Simulation summary

Calculations on α-CsCl (space group Pm-3m) with revPBE yield an average volume per atom of 41.0 Å³/atom. As measured, it has a volume of 34.84 Å³/atom (diffraction).